- zinc-blende AlAs (F-43m, cubic), +4.5% [001] uniaxial strain, lateral dimensions fixed: GFN1-xTB (tight binding) (remark: without LO-TO splitting) highest Γ-point phonon frequency 310 cm⁻¹ [measured: unstrained AlAs (zinc blende, F-43m): highest zone-centre phonon 363 cm⁻¹ (Raman)]
- Cu3Au-type Pt3Sn, 12 GPa: DFT (PBEsol) elastic modulus C44 102.2 GPa, Poisson's ratio νH in the Hill approximation 0.366, vL (polycrystal) 4.634 km s⁻¹, transverse wave speed cT in a polycrystalline solid 2.128 km s⁻¹, Debye temperature ΘD from the average sound velocity 287.2 K